DFT results

orthorhombic HfZrTi2Se8 [Pmm2, orthorhombic], Al on the Ti site (Al_Ti) (site 1 of 2), 1 in 4 by PBEsol (remark: doubtful) -> substitutional energy 1.4 eV
Hf2Zr3TiN6 [P3m1], O substituting for N (site 6 of 6), 5.56% O by optB86b-vdW -> DOS near E_F (about ±0.4 eV) 0.339 states/eV per atom
monoclinic TaNbWSi6 [P2, monoclinic], Ge on the Si site (Ge_Si) (next to 1 Nb, 9 Si, 1 Ta and 3 W), 1 in 24 by r²SCAN (remark: doubtful: it includes the strain energy of another functional's geometry) -> substitutional energy 0.6 eV
Ga2TeSe [P63mc], S substituting for Se, 1 in 8 by rev-vdW-DF2 -> calculated widest band gap in the vicinity of the Fermi level 0.390 eV, calculated occupied-unoccupied gap 0.390 eV [expt.: GaTe0.5Se0.5 (alloy, monoclinic, C2/m): band gap 1.8 eV (nanostructure, photoluminescence)]
trigonal Ge6SiC [P3m1, trigonal], (11-20) surface plane, 5.7 Å film by LDA -> DOS near E_F (about ±0.2 eV) 0.382 states/eV per atom
monoclinic Al2GaB3N6 [Cm, monoclinic] by mBJ -> harmonic average of the effective mass of holes over crystal directions 0.738 m0
In [I4/mmm] by PBEsol -> volume per atom 25 Å³/atom [expt.: volume 25.49 Å³/atom (diffraction)]
rhombohedral Cd6SSe5 [R3, rhombohedral], Sb on the Cd site (Sb_Cd) (site 1 of 4), 1 in 12 by PBEsol -> substitutional energy 2.2 eV